DFT results

| compound | space group | case | functional | remark | result | experimental value |
|---|---|---|---|---|---|---|
| TiCr2 | Fd-3m, No. 227 | Co atom occupying a Cr lattice site, 6.25% Co substitution | DFT-r2SCAN | - | density of states within about 0.4 eV of the Fermi level 0.679 states/eV per atom | - |
| Ga3Al3PAs5 | Pmm2 | - | DFT-r2SCAN | - | lattice constant a 3.988 Å; lattice constant b 11.97 Å; lattice constant c 5.628 Å | - |
| Hf3Ru2Pd | - | (101)-oriented film, ~12 Å thick ({310} of the parent cubic lattice), outermost Ru replaced by Co | HSE12s | - | density of states within about 0.2 eV of the Fermi level 0.525 states/eV per atom; spin polarisation near the Fermi level 13.89 %; largest spin moment on one atom 1.724 μB | - |
| Pb3SnS4 | C2/m, No. 12 | - | r²SCAN+SOC | doubtful: it includes the strain energy of another functional's geometry | formation energy -0.52 eV/atom | - |
| α-PbO2-type SnO2 | Pbcn | Mo substituting for Sn, 1 in 8 | r²SCAN+D3(BJ) | - | computed widest gap near the Fermi level 2.032 eV; computed gap between filled and empty levels 0.185 eV | SnO2 (Pbcn): band gap = 3.74 eV (film, optical transmission) |
| ordered In0.5Ga0.5P0.5As0.5 | P2, No. 3 | - | DFT-HSE06 | - | computed widest gap near the Fermi level 1.187 eV; computed gap between filled and empty levels 1.187 eV | - |
| Y2V2O7 | Fd-3m, No. 227 | Sc atom occupying a vanadium lattice site, 1 out of 8 | DFT-HSE06 | doubtful: it includes the strain energy of another functional's geometry | substitution energy -0.98 eV | - |
| ordered AgCuAl0.5In0.5GaSe2Te2 | C2, No. 5 | - | PET-MAD-S 1.6 (machine-learned potential) | - | bulk modulus 51 GPa | - |